DFT results

Compound  Space group  Case  Method  Result  experiment
Al2NCl  -  2D sheet, biaxial in-plane strain ε = +3%  PBE  calculated Eg (direct) 2.757 eV  -
monoclinic BaNi2As2  C2/m  under biaxial strain of -0.8% in the (001) plane  r2SCAN  DOS within ~0.2 eV of EF 0.652 states/eV per atom  -
hexagonal NdFeNi4  P-6m2  [0001] axis strained uniaxially by -3.6%  PBEsol  cell volume per atom 13.3 A^3/atom  -
1T-HfS2  P-3m1  under biaxial strain of -2% in the (0001) plane  PBE+D3(BJ)  lattice parameter a 3.533 angstrom; c 5.788 angstrom; volumetric mass density 6.439 g/cc; average nearest-neighbor distance 2.526 angstrom; minimum distance from Hf to its nearest neighbors 2.526 angstrom; longest Hf–neighbour distance in the first coordination sphere 2.526 angstrom  unstrained HfS2 (1T layered, P-3m1): a = 3.63, c = 5.86 Å; unstrained HfS2 (hexagonal, P-3m1): density 6.03 g/cm³ (theoretical density)
trigonal Hf2TiC2N  P3m1  -  r²SCAN+rVV10  cell volume per atom 11.4 A^3/atom  -
trigonal Sr3Hf2TaO9  P-3m1  -  PBEsol  volumetric mass density 7.753 g/cc; average nearest-neighbor distance 2.188 angstrom; lattice parameter a 5.759 angstrom; c 7.045 angstrom; mean distance between the tantalum site and the 6 closest atoms 2.001 angstrom  -
rhombohedral Cd2SeTe  R3m  under biaxial strain of -3% in the (0001) plane  Stillinger-Weber (force field)  cell volume per atom 29.5 A^3/atom  -
trigonal Fe3Co2Pd  P-3m1  -  r2SCAN  magnetic moment per atom 2.19 μB per atom  -
Sn4SeTe7  Pm  -  PBE+D3(BJ)  DOS within ~0.4 eV of EF 0.437 states/eV per atom  -
L12 Pd3Au  -  -  r2SCAN  wavenumber of the lowest-lying optical phonon at the Brillouin zone centre (negative if imaginary) 120.3 1/cm  -
tetragonal Ba2ZrNbO6  P4/mmm  initial space group P4/mmm  MACE-MPA-0 (machine-learned potential)  formation energy -3.13 eV per atom  -
hcp Hf  P63/mmc  -  r2SCAN  wavenumber of the lowest-lying optical phonon at the Brillouin zone centre (negative if imaginary) 88.68 1/cm  -